Computed values

1. trigonal MnS₂O₆F₂ (No. 147), two-dimensional (2D) nanosheet, 2 layers: HSE06+D3(BJ) E_vac − E_VBM 7.92 eV
2. tetragonal Nb₄O₅ (No. 137), carbon substitutional on oxygen (site 2 of 2), 1 in 20: DFT (PBEsol) near-Fermi-level density of states (DOS, window half-width ≈ 0.4 eV) 0.384 states/eV per atom
3. monoclinic Ag₂V₂TiS₆ (No. 12), (110) facet, 9.5 Å film: r2SCAN meta-GGA ⟨dNN⟩ 2.288 Å, film thickness t from the outermost nuclear positions 9.107 Å, shortest interatomic distance d_min 2.161 Å
4. orthorhombic Ti₃Ru₃Ni₂Al₂ (No. 38), (010) facet, 6.2 Å film: HSE06 hybrid DFT (remark: doubtful: it includes the strain energy of another functional's geometry) surface formation energy 2.43 J m⁻²
5. cubic TaSn (No. 198): r2SCAN meta-GGA formation energy per atom 0.05 eV/atom
6. rhombohedral Pd₃Sn (No. 166): AM05 atomic volume 15.7 Å3/atom; vs expt.: Pd3Sn (Pm-3m): volume 15.61 Å³/atom (diffraction)
7. Ca2MgSe3 (Immm), (100) surface, 4.0 Å film: HISS calculated band gap 3.41 eV
8. trigonal Ni₃AuInBi (No. 156), (11-20) facet, 6.6 Å film: r2SCAN meta-GGA surface formation energy 0.82 J m⁻²
9. tetragonal Ca₈As₅P (No. 82), neutral calcium vacancy (site 2 of 2), 28-atom cell: r2SCAN meta-GGA average nearest-neighbor outward relaxation at the defect site -0.350 Å, maximum displacement of a host atom from its unrelaxed position 1.004 Å
10. In₂PSb, (110)-cut slab, about 9 Å thick: PBEsol+D3 conduction band minimum below the vacuum level 3.79 eV
11. tetragonal Ag₂Cu₅ (No. 139): vdW-DF2 (remark: doubtful: it includes the strain energy of another functional's geometry) formation energy per atom 0.15 eV/atom
12. cubic SiN₂ (No. 205): SCAN calculated largest energy gap near the Fermi level 5.756 eV, calculated highest occupied to lowest unoccupied eigenvalue gap 5.756 eV
13. triclinic SrAu₃Si₂ (No. 2): r2SCAN meta-GGA near-Fermi-level density of states (DOS, window half-width ≈ 0.4 eV) 0.357 states/eV per atom
14. trigonal WMo₃Se₇Te (No. 156), bismuth substitutional on tungsten, 1 in 4: HSE06+D3(BJ) maximum site-projected spin moment 0.243 μB
15. triclinic InAl₅P₂Sb₄ (No. 1), neutral oxygen at an interstitial site, 36-atom cell: HSE06 hybrid DFT calculated largest energy gap near the Fermi level 1.243 eV, calculated highest occupied to lowest unoccupied eigenvalue gap 1.243 eV
16. orthorhombic PtPd₂Cu (No. 63), (001) facet, 7.6 Å film: DFT (PBEsol) electron work function 5.35 eV
17. Y2ZrIr3 (P63/mmc), (10-10) surface, 14.6 Å film: r2SCAN meta-GGA electron work function 3.46 eV
18. rhombohedral CoCu₆Al (No. 166), (11-20) facet, 8.0 Å film: r2SCAN meta-GGA electron work function 4.82 eV
19. cubic Ni₇Sn (No. 225), neutral nickel vacancy (next to 12 Ni), 32-atom cell, Sn-rich: DFT (PBEsol) formation energy 1.93 eV
20. cubic HfIrCuAl (No. 216), (110) facet, 4.4 Å film: r2SCAN meta-GGA ⟨dNN⟩ 2.540 Å, film thickness t from the outermost nuclear positions 2.511 Å, shortest interatomic distance d_min 2.496 Å
21. monoclinic Mg₃Hf₂TaN₆ (No. 12), (100) facet, 6.6 Å film: r2SCAN meta-GGA electron work function 2.05 eV
22. monoclinic Ga₂Te₅ (No. 12), neutral tellurium antisite on the gallium site, 35-atom cell, Te-rich: DFT-LDA (remark: doubtful: it includes the strain energy of another functional's geometry) formation energy 1.03 eV
23. orthorhombic FrRb₄H₅ (No. 71), chlorine substitutional on hydrogen (site 1 of 3), 1 in 15: PET-MAD-S 1.6 (machine-learned potential) energy of substitution -3.91 eV
24. La2CoSi (R3m): HISS calculated band gap 0.00 eV